Simulation summary

formula  space group  functional  result  measured
PbTaF9  C2/c, no. 15  HSE06  computed minimum direct band gap 2.78 eV  -
Li4TaN3  Ibca, no. 73  HSE06  computed minimum direct band gap 4.00 eV  -
RbZnScF6  F-43m, no. 216  HSE06  computed minimum direct band gap 9.05 eV  -
Cd(HF)(AsF6)2  P21/c  PBE0  computed minimum direct band gap 7.66 eV; density ρ 3.53 g/cm^3  -
SnIBr  Pnma, no. 62  r²SCAN  computed minimum direct band gap 2.74 eV  -
Li5Pb2Cl13  P-1, no. 2  HSE06  computed minimum direct band gap 2.41 eV  -
PbHfS3  Pnma, no. 62  r²SCAN  computed minimum direct band gap 1.73 eV  -
Zn2P2S6  C2/m, no. 12  HSE06  computed minimum direct band gap 3.51 eV  -
SrBe2N2  I4/mcm, no. 140  HSE06  computed minimum direct band gap 3.18 eV  -
Pb2SCl2  P-3m1, no. 164  HSE06  computed minimum direct band gap 2.33 eV  -
Tl3BiTeS2  P212121, no. 19  r2SCAN+rVV10  computed minimum direct band gap 1.16 eV  -
BaLuInO4  Pnma, no. 62  HSE06  computed minimum direct band gap 4.40 eV  -
SrNbO2N  Ima2, no. 46  HSE06  computed minimum direct band gap 2.54 eV  SrNbO2N (perovskite, I4/mcm): band gap 1.8 eV (powder, UV-vis diffuse reflectance spectroscopy)
CdZnTe2  I-42d  HSE06  computed minimum direct band gap 1.81 eV  -
AcBO3  Pm-3m, no. 221  r²SCAN  computed minimum direct band gap 1.24 eV  -
LaN  P3121  r²SCAN  computed minimum direct band gap 0.59 eV  -
GeAsSe  Pnna, no. 52  HSE06  computed minimum direct band gap 2.42 eV  -
Cs2ZnI4  P21/m, no. 11  HSE06  computed minimum direct band gap 4.18 eV  -
ScGa2AlO6  Pna21, no. 33  HSE06  computed minimum direct band gap 5.59 eV; bandgap calculated with spin–orbit coupling (SOC) 5.58 eV  -
Ca3V2O8  C2/m, no. 12  HSE06  computed minimum direct band gap 5.25 eV  Ca3V2O8 (R3c): optical gap 3.5 eV (fundamental absorption boundary, optical absorption)
Al2SeS  P2/m, no. 10  HSE06  computed minimum direct band gap 2.63 eV  -
Y2O2(SeO3)  Pnma, no. 62  HSE06  computed minimum direct band gap 5.51 eV  -
YSb2O4Cl  P4/mmm, no. 123  HSE06  computed minimum direct band gap 2.43 eV  -
K2Ca(CO3)2  R-3m, no. 166  HSE06+D3  computed minimum direct band gap 6.41 eV; density ρ 2.68 g/cm^3; energy relative to competing phases -18 meV per atom  density 2.61 g/cm³ (buetschliite)
triclinic Sr2V2O7  -  PBE0  computed minimum direct band gap 5.93 eV; density ρ 3.97 g/cm^3  band gap 2.97 eV (powder, UV-visible absorption edge)
TiO2  Pmmn, no. 59  rev-vdW-DF2  computed minimum direct band gap 3.00 eV  TiO2 (anatase, I41/amd): smallest direct gap 3.5 eV
TiNF  R-3m  HSE06  computed minimum direct band gap 2.95 eV  -
Cd3Zn3(BO3)4  R3, no. 146  r²SCAN  computed minimum direct band gap 2.62 eV  -
Th2N2Te  P-3m1, no. 164  r²SCAN  computed minimum direct band gap 1.22 eV  -
BaMg3SnBiF  P4/nmm, no. 129  r²SCAN  computed minimum direct band gap 0.82 eV  -
RbLiO  Pnma, no. 62  HSE06  computed minimum direct band gap 3.91 eV  -
AgAlI4  I-42m, no. 121  HSE06+D3  computed minimum direct band gap 3.90 eV; density ρ 4.85 g/cm^3; energy relative to competing phases -30 meV per atom  -